Calculated properties

DFT-r2SCAN run on Hf2VNiSi4 (Pm) finished: volume = 15.4 Å3/atom
PBE+D3(BJ) run on MgZnPI, 2D sheet, uniaxially strained in-plane by +3%, normal to a shortest lattice vector finished: calculated smallest direct gap = 1.028 eV
r2SCAN+SOC run on cubic SrTiO3 (Pm-3m) finished: calculated smallest direct gap = 2.586 eV; vs experiment: smallest direct gap = 3.75 eV (cubic perovskite, Γ-Γ)
DFT-PBE run on rutile GeO2 (P42/mnm) finished: C33 = 495.8 GPa, C44 = 130.1 GPa, Poisson's ratio ν_H in the Hill approximation = 0.248, longitudinal wave velocity of the polycrystalline aggregate = 7.841 km s⁻¹, transverse wave speed c_T in a polycrystalline solid = 4.538 km s⁻¹, Θ_D (elastic) = 701.9 K; vs experiment: C33 = 599.4 GPa (rutile structure, 298 K), C44 = 161.5 GPa (single crystal, ultrasonics), Poisson's ratio = 0.26 (tetragonal, isotropic average), longitudinal speed of sound = 8.56 km/s (rutile, 298 K), transverse speed of sound = 4.9 km/s (rutile, 298 K), Debye temperature = 870 K (tetragonal)
GFN1-xTB (tight binding) run on hexagonal MoZrSe4 (P-6m2) (remark: doubtful: it relaxed to a cell whose proportions differ from the given one's by over 8%) finished: volume = 22.0 Å3/atom
LAK run on rhombohedral strontium nitride chloride (R-3m), -1.5% isotropic strain within the (0001) plane finished: volume = 23.0 Å3/atom; vs experiment: unstrained Sr2NCl (R-3m): volume = 22.81 Å³/atom (diffraction)
DFT (LDA) run on tetragonal K2TaBiO6 (P4/mmm) finished: min. optical phonon freq. at Γ (imag. as negative) = -73.54 1/cm
PET-MAD-S 1.6 (machine-learned potential) run on Sc2SeTe2, 2D sheet (remark: without LO-TO splitting) finished: highest phonon wavenumber at q = 0 (without LO–TO splitting) = 263 1/cm
DFT-PBE run on hcp Ru (P63/mmc) finished: volume = 13.8 Å3/atom; vs experiment: volume = 13.55 Å³/atom (diffraction)
PET-OMat-S (machine-learned potential) run on WSiC2 (P3m1) finished: formation energy per atom = 0.22 eV per atom
GFN1-xTB (tight binding) run on monoclinic GeSi2 (C2/c), (001) biaxial strain, ε_∥ = -3.6%, ε_⊥ = 0 finished: strain energy = 39.94 meV per atom, mean in-plane stress σ_∥ (positive = tensile) = -8.466 GPa
DFT-PBE run on monoclinic W2Ti2Si3Ge (Pm) finished: DOS within ~0.2 eV of E_F = 0.447 states/eV per atom
PET-MAD-S 1.6 (machine-learned potential) run on trigonal W2ReO9 (P-3m1), +1.6% isotropic strain within the (0001) plane finished: volume = 13.7 Å3/atom
MACE-MPA-0 (machine-learned potential) run on rhombohedral SnAl2SiO6 (R3) finished: incompressibility = 173 GPa
PET-OMat-S (machine-learned potential) run on tetragonal Ba2Pd4PAs3 (P4mm), (110) biaxial strain, ε_∥ = +2%, ε_⊥ = 0 finished: strain energy = 6.726 meV per atom, mean in-plane stress σ_∥ (positive = tensile) = 2.249 GPa
DFT-PBEsol run on tetragonal V13Co3 (P4/mmm) finished: formation energy per atom = -0.12 eV per atom
MACE-MPA-0 (machine-learned potential) run on MgTiO3 (R-3), on the lattice of MgSiO3 finished: Hill shear modulus = 102.4 GPa, VRH-averaged elastic modulus E = 276.1 GPa, C11 = 462.4 GPa, C12 = 287.5 GPa, C13 = 214.7 GPa, C33 = 390.5 GPa
CHGNet 0.3.0 (machine-learned potential) run on W5Ni (Cmmm), at 7.5 GPa finished: volume = 15.0 Å3/atom
DFT-PBEsol run on orthorhombic tridymite (silicon dioxide) (C222_1), +0.75% isotropic strain within the (001) plane finished: cell parameter a = 5.037 Å, b lattice parameter = 8.949 Å, unit-cell edge length c = 8.318 Å, density = 2.129 g/cm^3, ⟨d_NN⟩ = 1.615 Å, d_min(Si–first shell) = 1.610 Å; vs experiment: SiO2 (C2221): a = 5.034, b = 8.755, c = 8.212 Å (diffraction, on the paper's own axes); unstrained SiO2 (α-tridymite, C2221): density = 2.26 g/cm³ (natural mineral)
SevenNet-0 (machine-learned potential) run on B1 barium monoxide finished: formation energy per atom = -2.56 eV per atom; vs experiment: formation enthalpy = -133.5 kcal/mol (298 K)
DFT-PBEsol run on rhombohedral SrAg4AsSb (R3m), -1.6% axial strain in the [0001] direction finished: mean transverse strain ε_trans = 0.315 %
PBE+D3(BJ) run on ilmenite-type calcium tin oxide, under an applied pressure of 3 GPa finished: volume = 13.5 Å3/atom; vs experiment: CaSnO3 (R-3) at ambient pressure: volume = 13.29 Å³/atom (diffraction)
DFT-PBEsol run on orthorhombic Nb2WTaO8 (Pmmm) finished: formation energy per atom = -2.47 eV per atom
DFT-PBE run on orthorhombic AuZn2Ga2 (Ccc2) finished: DOS within ~0.2 eV of E_F = 0.307 states/eV per atom
DFT-PBEsol run on cubic perovskite barium titanium oxide, +2% [001] uniaxial strain, lateral dimensions fixed finished: effective mass of electrons = 0.56 m₀; vs experiment: unstrained BaTiO3 (P4mm): electron mass = 6.5 m_e
GFN1-xTB (tight binding) run on 21R-carborundum finished: volume = 11.3 Å3/atom; vs experiment: SiC (P3m1): volume = 10.35 Å³/atom (diffraction)
DFT-PBE run on HfSnSeS3, sheet, +1.6% uniaxial strain in its plane, at right angles to a shortest lattice vector finished: calculated smallest direct gap = 0.264 eV
optB86b-vdW run on tetragonal LaYAl2O6 (I-42m) finished: calculated electronic band gap = 3.71 eV
optB88-vdW run on zinc-blende gallium(III) nitride finished: calculated smallest direct gap = 1.557 eV; vs experiment: band gap = 3.28 eV (zincblende)
SevenNet-0 (machine-learned potential) run on NbP (I41md), +3% biaxial strain in the (110) plane, other dimensions held finished: strain energy = 32.31 meV per atom, mean in-plane stress σ_∥ (positive = tensile) = 9.780 GPa
MACE-MPA-0 (machine-learned potential) run on cubic HfFe2C (Fm-3m) finished: volume = 11.3 Å3/atom
PET-OMAD-S+D3(BJ) (machine-learned potential) run on rhombohedral BiSbTe3 (R-3m), -1.5% axial strain in the [1-100] direction finished: strain energy = 0.699 meV per atom, axial stress under uniaxial loading (tensile positive) = -0.464 GPa